DFT results

formula	space group	case	method	remark	result	observed
InGa2AlO6	Cm	-	MACE-MPA-0 (machine-learned potential)	-	lowest zone-center optical phonon frequency (negative if imaginary) 88.20 cm^-1	-
1T-stannic selenide	P-3m1, no. 164	(0001) in-plane biaxial strain of +3%	rev-vdW-DF2	-	average volume per atom 27.2 A^3/atom	unstrained SnSe2 (P-3m1): volume = 25.73 Å³/atom (diffraction)
tetragonal perovskite potassium metaniobate	-	-	DFT-PBEsol	-	average volume per atom 12.8 A^3/atom	volume = 12.98 Å³/atom (diffraction)
rhombohedral ZrNb5N6	R32, no. 155	at p = 3 GPa	PET-OMat-S (machine-learned potential)	-	average volume per atom 11.0 A^3/atom	-
monoclinic HfNbTi2O8	Pm, no. 6	-	RPBE	doubtful: it includes the strain energy of another functional's geometry	heat of formation -2.97 eV atom⁻¹	-
PdAu6AgIn2	P3m1	-	DFT (r2SCAN)	doubtful	DOS near E_F (about ±0.2 eV) 0.324 states/eV per atom	-
hexagonal LiIr	P-6m2, no. 187	+2.25% shear, axes [0001] and [11-20]	revTPSS	-	DOS near E_F (about ±0.2 eV) 0.633 states/eV per atom; E_strain 0.574 meV per atom; τ 0.612 GPa	-
monoclinic HfRuV2S8	P2/m, no. 10	-	DFT (r2SCAN)	doubtful: it includes the strain energy of another functional's geometry	heat of formation -0.89 eV atom⁻¹	-
Ag	Fm-3m	-	DFT-PBE	-	elastic stiffness coefficient c44 41.44 GPa; ν_H 0.363; aggregate compressional wave velocity V_P 3.562 km/s; polycrystalline transverse sound velocity 1.652 km/s; θ_D^el 212.1 K	C44 = 46 GPa (single crystal, 300 K), Poisson's ratio = 0.37 (fcc, 298 K), longitudinal speed of sound = 3.65 km/s (isotropic), transverse speed of sound = 1.61 km/s (isotropic), Debye temperature = 215 K (fcc)
orthorhombic WRe3O12	Pmm2, no. 25	-	r2SCAN+rVV10	doubtful: it includes the strain energy of another functional's geometry	heat of formation -1.76 eV atom⁻¹	-
cubic antiperovskite lithium oxide chloride	-	-	PBE0	-	computed direct gap E_g,dir 7.244 eV	-
zinc-blende SiSn	-	+1% [111] uniaxial strain	DFT-PBE	without LO-TO splitting	maximum zone-center phonon frequency (no LO-TO splitting) 333 cm^-1	-
rhombohedral Hf4VN5	R-3m, no. 166	-	rVV10	-	DOS near E_F (about ±0.2 eV) 0.416 states/eV per atom	-
TiW3	P2/m	+1.5% uniaxial strain along [001], other dimensions held	DFT-PBE	-	DOS near E_F (about ±0.2 eV) 0.881 states/eV per atom; E_strain 4.124 meV per atom; uniaxial normal stress (compression negative) 5.235 GPa	-
indium(II) sulfide	-	2D sheet, +3% in-plane biaxial strain	DFT-PBE	-	E_strain 12.40 meV per atom; mean in-plane stress (σ_xx + σ_yy)/2 (negative in compression) 1.974 N/m	-
rhombohedral Si5C4Ge	R3m, no. 160	at p = 7.5 GPa	DFT-PBEsol	-	volume change -4.260 %	-
cubic CoSn	Pm-3m, no. 221	-	DFT (LDA)	-	elastic stiffness coefficient c11 212.9 GPa; elastic stiffness coefficient c12 137.8 GPa; elastic stiffness coefficient c44 30.88 GPa; ν_H 0.404; aggregate compressional wave velocity V_P 4.514 km/s; polycrystalline transverse sound velocity 1.811 km/s	-
monoclinic Sc2GeSiO7	Cm, no. 8	(001) in-plane biaxial strain of +0.8%	DFT-PBEsol	doubtful	orientationally averaged effective hole mass (harmonic average) 2.898 m0	-
InVC2	P3m1	+1% uniaxial strain along [0001]	DFT-PBE	-	lattice parameter a 3.499 angstrom; lattice parameter c 10.65 angstrom; density ρ 5.584 g/cm3; mean NN distance 1.999 angstrom; shortest C nearest-neighbour distance 1.830 angstrom; distance from C to its farthest first-shell neighbor 2.224 angstrom	-
tetragonal Ga3As2Sb	I-4m2, no. 119	same cell size and shape as Al3As2Sb	revTPSS	doubtful: the gap is so narrow that the bands may be crossed or inverted	computed energy band gap 0.12 eV	-
CsCl-type caesium iodide	-	-	DFT-PBEsol	-	computed energy band gap 3.84 eV	band gap = 6.2 eV
Ni2Cr3CGe3	P63/mcm	-	DFT-PBE	-	total magnetic moment per atom 0.25 Bohr magnetons per atom	-
rock-salt sodium fluoride	Fm-3m, no. 225	at p = 8 GPa	DFT-PBEsol	-	average volume per atom 11.1 A^3/atom	NaF (Fm-3m) at ambient pressure: volume = 12.44 Å³/atom (303 K, diffraction)
MnPd2Ni	Pmm2	+1.8% shear strain between [100] and [010]	DFT-PBEsol	doubtful	spin polarisation in the vicinity of the Fermi level -12.39 %	-